Calculated properties

beta-tin Ge [I41/amd] by DFT-PBEsol => density of states within about 0.2 eV of the Fermi level 0.385 states/eV per atom, mean Fermi velocity 13.74 10⁵ m/s, shear modulus (Hill average) 41.79 GPa, Young's modulus (Hill average) 106.7 GPa, energy relative to the lonsdaleite structure 150.0 meV/atom, Poisson's ratio (Hill average) 0.277; vs expt.: Ge (Fd-3m): shear modulus 55 GPa (polycrystal, 298 K), Young's modulus 131.6 GPa (isotropic aggregate from single-crystal elastic data), Poisson's ratio 0.278 (close to -s12/s11, cube-axis value)
tetragonal ordered Ge₀.₇₅Si₀.₂₅ [No. 115], +3% (001) biaxial strain by Tersoff (force field) => volume 23 Å³/atom
hexagonal RbSnAs [No. 186] by PET-MAD-S 1.6 (machine-learned potential) => shear modulus (Hill average) 15.42 GPa, Young's modulus (Hill average) 38.69 GPa, elastic constant C11 45.81 GPa, elastic constant C12 17.66 GPa, elastic constant C13 15.99 GPa, elastic constant C33 45.11 GPa
fluorite-type SrCl₂ by GW (G₀W₀@PBE) => calculated band gap 7.6 eV; vs expt.: band gap 7.5 eV (Cl K and L2)